[DFT-HSE06] tetragonal Rh2Fe3 in No. 123: volume = 13.3 Å³/atom
[DFT-r2SCAN] Ga2Si2Se7 in C2/m (remark: doubtful: the gap is so narrow that the bands may be inverted): mean electron effective mass = 0.50 m_e
[vdW-DF2] MnGe2O5 in P-1, on the lattice of HgGe2O5: largest spin moment on one atom = 4.611 μB
[GAM] rhombohedral ScTiBr6 in No. 148, cell parameters taken from TiGaBr6: net magnetic moment = 0.12 μB/atom
[HISS] triclinic C12H12N2Te2 in No. 2: computed band gap = 2.41 eV
[rVV10] monoclinic C18H10F2N2 in No. 14 (remark: doubtful): hole mass (harmonic mean over directions) = 5.964 m_e
[PET-OMat-S (machine-learned potential)] CuAgSn in R-3m (remark: without LO-TO splitting): highest zone-center phonon frequency = 187 cm-1
[DFT-r2SCAN] trigonal tin carbide in No. 156: mean electron effective mass = 0.09 m_e
[DFT-r2SCAN] monoclinic CrRbI3 in No. 12, (001)-layered antiferromagnetic order: largest spin moment on one atom = 3.722 μB
[vdW-DF2] tetragonal GaBN2 in No. 115, -1% [110] uniaxial strain: computed smallest direct gap = 3.921 eV
[PET-OMAD-S (machine-learned potential)] orthorhombic Nb3CAs in No. 63: formation energy = -0.67 eV/atom
[DFT-HSE06] K2NaLaF6 in I4/m: volume = 18.2 Å³/atom
[PET-OMat-S (machine-learned potential)] tetragonal Ga3NbAl4 in No. 139: elastic constant C11 = 110.1 GPa, elastic constant C12 = 24.24 GPa, elastic constant C13 = 63.67 GPa, elastic constant C33 = 136.8 GPa, elastic constant C44 = 36.63 GPa
[DFT (LDA)] AlB2-type CrB2 in P6/mmm, +1.5% biaxial strain in the (0001) plane: lowest optical phonon at the zone centre (negative if imaginary) = 431.4 cm⁻¹
[MACE-MPA-0 (machine-learned potential)] WIr2Co in I4/mmm (remark: without LO-TO splitting): highest zone-center phonon frequency = 189 cm-1
[PET-OMat-S (machine-learned potential)] orthorhombic Ca3PbS4 in No. 65: volume = 24.4 Å³/atom
[SOGGA] triclinic rubrene (C42H28) in P-1 (remark: doubtful: it includes the strain energy of another functional's geometry): formation energy = 0.06 eV/atom
[optB88-vdW] orthorhombic In8Co2CaSr in No. 25: density of states within about 0.4 eV of the Fermi level = 0.442 states/eV per atom
[MACE-MPA-0 (machine-learned potential)] tetragonal Ta7SrO9 in No. 123: lowest optical phonon at the zone centre (negative if imaginary) = -51.11 cm⁻¹
[DFT-PBEsol] tetragonal Zn4NiZr5 in No. 123, +1.6% (001) biaxial strain, out-of-plane dimension fixed: computed band gap = 0.00 eV
[DFT (LDA)] 1T-germanium disulfide (remark: doubtful: it includes the strain energy of another functional's geometry): energy relative to the P3121 structure = -31.04 meV/atom
[DFT-PBEsol] In2GaP2As in Cm: hole mass (harmonic mean over directions) = 0.083 m_e
[HSE06+D3(BJ)] Ge2H7N3O2 in P-1: computed smallest direct gap = 4.950 eV
[DFT-PBEsol] triclinic Ag2SrSiO3Se in No. 1 (remark: doubtful: it relaxed to a cell whose proportions differ from the given one's by over 8%): formation energy = -1.59 eV/atom
[AM05] LaPdAs in P-6m2: formation energy = -1.24 eV/atom
[DFT-PBEsol] monoclinic AgLa2As2O in No. 12, cell parameters taken from La2AgP2O: mean distance to the nearest neighbour = 2.420 Å, mean distance from the As site to its 2 nearest neighbours = 2.463 Å
[DFT-PBEsol] LaZrNO2 in Imma: energy relative to the Pmma structure = -92.87 meV/atom
[DFT-PBEsol] monoclinic Ga4Al2SbPAs4 in No. 8: lowest optical phonon at the zone centre (negative if imaginary) = 59.12 cm⁻¹
[DFT-PBEsol] VFeCoSi in P4222: net magnetic moment = 0.42 μB/atom; vs expt.: VFeCoSi (alloy, Fm-3m): saturation moment per atom 0.525 μB (film, 10 K, saturation magnetisation)
[rev-vdW-DF2] monoclinic MoVPtSe6 in No. 8: computed band gap = 0.00 eV
[DFT-PBEsol] rhombohedral CdFe6Si in No. 166, ferromagnetic order: net magnetic moment = 1.50 μB/atom
[DFT (LDA)] orthorhombic YSeCl in No. 59: volume = 26.7 Å³/atom